Calculations on KYbSe$_{2}$ (potassium ytterbium diselenide) (P6$_{3}$/mmc, No. 194) with hybrid DFT (HSE06) yield a volume of 28.1 Å³ per atom. Experiment gives KYbSe2 (R-3m) a volume of 27.68 Å³/atom (293 K, diffraction).
With DFT-PBEsol, we obtain for MoCrB (P4/mbm, No. 127) (1/1 SL) a formation energy of -0.37 eV per atom.
With PET-MAD-S 1.6 (machine-learned potential), we obtain for SiSe$_{2}$ (silicon diselenide) (I$\bar{4}$2d, No. 122) a bulk modulus of 26 GPa.
With GFN1-xTB (tight binding), we obtain for B2AsP (P-4m2) (2 + 2 superlattice) an electron effective mass of 0.38 electron masses.
With DFT (LDA), we obtain for ordered Ba$_{0.5}$Sr$_{0.5}$FeCoP$_{2}$ (C222, No. 21) (2/2 SL) (remark: doubtful: it includes the strain energy of another functional's geometry) a formation energy of -1.00 eV per atom.
Calculations on CaCoSi (P4/nmm) with hybrid DFT (HSE06) yield a calculated band gap of 0.00 eV.
With LMBJ, we obtain for ordered Ge$_{0.25}$Si$_{0.75}$ (I$\bar{4}$2d, No. 122) a calculated band gap of 1.16 eV.
Calculations on CuAl (Pm-3m) with DFT (r2SCAN) yield a density of states within about 0.4 eV of the Fermi level of 0.296 states/eV per atom.